Within rev-vdW-DF2, 1T-VTe2 (-0.5% uniaxial strain parallel to [0001]) (remark: doubtful) is found to have a magnetocrystalline anisotropy (positive for an easy axis) of -0.213 meV/atom and a magnetocrystalline anisotropy per volume (positive for an easy axis) of -1.386 MJ/m³.
BaMnSb [No. 129] was studied in DFT-LDA (remark: not the ground state; doubtful), where its magnetocrystalline anisotropy (positive for an easy axis) equals 0.031 meV/atom.
RhNi4 [No. 139] was studied in rVV10 (remark: doubtful: the k-mesh, or the interpolation on it, may be too coarse), where its magnetocrystalline anisotropy (positive for an easy axis) equals 0.050 meV/atom and its magnetocrystalline anisotropy per volume (positive for an easy axis) equals 0.680 MJ/m³.
Ta4TiCrFe2 [No. 123] was studied in DFT (PBEsol) (remark: doubtful), where its magnetocrystalline anisotropy (positive for an easy axis) equals -0.041 meV/atom and its magnetocrystalline anisotropy per volume (positive for an easy axis) equals -0.453 MJ/m³.
CrPt4Ni3 [No. 139] (-3.6% strain along [001], no Poisson relaxation) was studied in DFT-LDA (remark: doubtful), where its magnetocrystalline anisotropy (positive for an easy axis) equals -0.097 meV/atom, its magnetocrystalline anisotropy per volume (positive for an easy axis) equals -1.277 MJ/m³, its orbital moment of the most magnetic element equals 0.051 μB, its energy relative to the unstrained cell equals 19.30 meV/atom and its uniaxial stress, positive in tension equals -14.07 GPa.
Within DFT (PBEsol), Co3Ni [No. 187] (8 GPa) (remark: doubtful: differences from other cells or methods may come from unequal k-meshes, smearings or other settings) is found to have a magnetocrystalline anisotropy (positive for an easy axis) of 0.009 meV/atom and a magnetocrystalline anisotropy per volume (positive for an easy axis) of 0.148 MJ/m³.
NbCr4Al3 [P4/mmm] was studied in DFT (PBEsol) (remark: doubtful), where its magnetocrystalline anisotropy (positive for an easy axis) equals 0.027 meV/atom and its magnetocrystalline anisotropy per volume (positive for an easy axis) equals 0.315 MJ/m³.
Co2Pt2PdNi [No. 99] was studied in DFT (PBEsol) (remark: doubtful), where its magnetocrystalline anisotropy (positive for an easy axis) equals 0.506 meV/atom and its magnetocrystalline anisotropy per volume (positive for an easy axis) equals 6.329 MJ/m³.
Within DFT (PBEsol), L10 FePt [P4/mmm] (at 8 GPa) (remark: doubtful: differences from other cells or methods may come from unequal k-meshes, smearings or other settings) is found to have a magnetocrystalline anisotropy (positive for an easy axis) of 1.559 meV/atom and a magnetocrystalline anisotropy per volume (positive for an easy axis) of 19.25 MJ/m³. Experimentally, FePt (L1_0, P4/mmm) at ambient pressure has a magnetic anisotropy constant of 6.6 MJ/m³ (uniaxial Ku).
Within DFT (PBEsol), FePt3 [No. 139] ((001) in-plane biaxial strain of -0.75%) (remark: doubtful) is found to have a magnetocrystalline anisotropy (positive for an easy axis) of -0.099 meV/atom and a magnetocrystalline anisotropy per volume (positive for an easy axis) of -1.119 MJ/m³. As measured, FePt3 (chemically disordered, Fm-3m) has a magnetic anisotropy constant of 0.006 MJ/m³ (film, uniaxial Ku, disordered by ion irradiation).
Within DFT (PBEsol), Co3Pd2 [P-3m1] (remark: doubtful) is found to have a magnetocrystalline anisotropy (positive for an easy axis) of 0.052 meV/atom and a magnetocrystalline anisotropy per volume (positive for an easy axis) of 0.684 MJ/m³.
Mn2PtPdNi2 [P4/mmm] (at 4 GPa) was studied in DFT-LDA (remark: doubtful), where its magnetocrystalline anisotropy (positive for an easy axis) equals 0.318 meV/atom and its magnetocrystalline anisotropy per volume (positive for an easy axis) equals 4.220 MJ/m³.
Within DFT-LDA, fct CoPt ((001) in-plane biaxial strain of +4.5%) (remark: doubtful) is found to have a magnetocrystalline anisotropy (positive for an easy axis) of 0.165 meV/atom and a magnetocrystalline anisotropy per volume (positive for an easy axis) of 2.022 MJ/m³. As measured, unstrained CoPt (P4/mmm) has a magnetic anisotropy constant of 4.9 MJ/m³.
Within DFT-LDA, Fe3PtNi2 [No. 156] (remark: doubtful) is found to have a magnetocrystalline anisotropy (positive for an easy axis) of 0.257 meV/atom and a magnetocrystalline anisotropy per volume (positive for an easy axis) of 3.571 MJ/m³.
Co4PdFe [Pmm2] was studied in DFT (PBEsol) (remark: doubtful), where its magnetocrystalline anisotropy (positive for an easy axis) equals 0.006 meV/atom and its magnetocrystalline anisotropy per volume (positive for an easy axis) equals 0.091 MJ/m³.
Within DFT (PBEsol), Co2Pt [P-3m1] (+1% biaxial strain in the (0001) plane) (remark: doubtful) is found to have a magnetocrystalline anisotropy (positive for an easy axis) of 0.015 meV/atom and a magnetocrystalline anisotropy per volume (positive for an easy axis) of 0.187 MJ/m³.